First-principles data

With r2SCAN, we obtain for wurtzite-derived MgGeN2 a volumetric mass density of 4.419 g cm⁻³, a mean nearest-neighbor separation of 1.910 Å, an a-axis lattice constant of 5.497 Å, a b-axis length of 6.606 Å, a length of lattice vector c of 5.171 Å and an average nearest-neighbor distance around Ge (CN = 4) of 1.865 Å. Experimentally, MgGeN2 (Pna21) has a density of 4.41 g/cm³ (X-ray density, X-ray powder diffraction) and a = 5.494, b = 6.611, c = 5.166 Å (wurtzite-derived orthorhombic, powder, on the paper's own axes).